Simulation summary

1. GeY2S4 (I-4m2, tetragonal), uniaxial strain ε = +0.75% along [001]: MACE-MPA-0 (machine-learned potential) cell volume per atom 24.0 A^3/atom
2. alpha-RuP4 (P21/c): r²SCAN cell volume per atom 15.4 A^3/atom [experimental value: RuP4 (P-1): volume = 15.44 Å³/atom (diffraction)]
3. HfZr2CN2 (P3m1, trigonal): r²SCAN cell volume per atom 12.2 A^3/atom
4. MgZnTi2O6 (R3, rhombohedral), (0001) biaxial strain, ε = +1%: GGA-PBE cell volume per atom 10.7 A^3/atom
5. LiLaCdP2 (Pmmm, orthorhombic), at a pressure of 5 GPa: SevenNet-0 (machine-learned potential) cell volume per atom 19.2 A^3/atom
6. antiperovskite Cr3PtN, (111) biaxial strain, ε = +3.6%: GGA-PBEsol (remark: doubtful) cell volume per atom 11.4 A^3/atom
7. SiSn (Pmm2, orthorhombic): GFN1-xTB (tight binding) cell volume per atom 27.2 A^3/atom
8. titanium monoaluminide (TiAl) (P-6m2, hexagonal), (11-20) biaxial strain, ε = -0.8%: PET-OMat-S (machine-learned potential) cell volume per atom 16.5 A^3/atom